Computed values

[r2SCAN meta-GGA] tetragonal CaAl3Ge (No. 107): atomic volume = 21 Å³ per atom
[r2SCAN meta-GGA] cubic K2TiTeO6 (No. 225): atomic volume = 12 Å³ per atom
[HSE06 hybrid DFT] tetragonal silver gallium ditelluride (No. 115): atomic volume = 31 Å³ per atom; vs measured: AgGaTe2 (I-42d): volume = 29.51 Å³/atom (diffraction)
[r2SCAN meta-GGA] cubic perovskite SrNbO3: atomic volume = 13 Å³ per atom; vs measured: SrNbO3 (Pnma): volume = 13.07 Å³/atom (diffraction)
[r2SCAN+rVV10] orthorhombic Hg2NbS2 (No. 36): atomic volume = 22 Å³ per atom
[DFT (PBEsol)] LiCuZn (Imma): atomic volume = 14 Å³ per atom
[r2SCAN meta-GGA] monoclinic Ti2Sn (No. 11): atomic volume = 19 Å³ per atom; vs measured: Ti2Sn (P63/mmc): volume = 17.81 Å³/atom (diffraction)
[r2SCAN meta-GGA] hexagonal Ti2CP (No. 194): atomic volume = 13 Å³ per atom
[r2SCAN meta-GGA] orthorhombic HgCd2PoSe2 (No. 44): atomic volume = 32 Å³ per atom
[DFT (PBE)] tetragonal Zr4ReGa3 (No. 140): atomic volume = 19 Å³ per atom
[r2SCAN meta-GGA] orthorhombic Cs3TlCl4 (No. 42): atomic volume = 41 Å³ per atom
[r2SCAN meta-GGA] tetragonal KYbIn5 (No. 123): atomic volume = 32 Å³ per atom
[r2SCAN meta-GGA] cubic Ra3Ba (No. 221): atomic volume = 72 Å³ per atom
[r2SCAN meta-GGA] Ba2LaGaO5 (Ama2): atomic volume = 16 Å³ per atom
[r2SCAN+rVV10] tetragonal Cd5Sb2Br4 (No. 82): atomic volume = 32 Å³ per atom
[r2SCAN meta-GGA] cubic Ni3Ga3Ge4 (No. 229): atomic volume = 15 Å³ per atom
[r2SCAN+rVV10] bismutohauchecornite (Bi2Ni9S8): atomic volume = 15 Å³ per atom
[r2SCAN meta-GGA] rhombohedral ordered LiGeBr1.5Cl1.5 (No. 146): atomic volume = 27 Å³ per atom
[r2SCAN meta-GGA] BaRu4Sb12 (Im-3): atomic volume = 24 Å³ per atom
[vdW-DF3-opt2] cubic TiIrP (No. 216): atomic volume = 16 Å³ per atom
[r2SCAN+rVV10] orthorhombic CsLa2CuSe4 (No. 63): atomic volume = 30 Å³ per atom; vs measured: volume = 29.83 Å³/atom (diffraction)
[r2SCAN meta-GGA] hexagonal rubidium trifluorocadmate (No. 186): atomic volume = 20 Å³ per atom
[r2SCAN+rVV10] trigonal K8Li6Be6GeF30 (No. 143): atomic volume = 15 Å³ per atom
[optB86b-vdW] trigonal Ta2PSe2 (No. 164): atomic volume = 20 Å³ per atom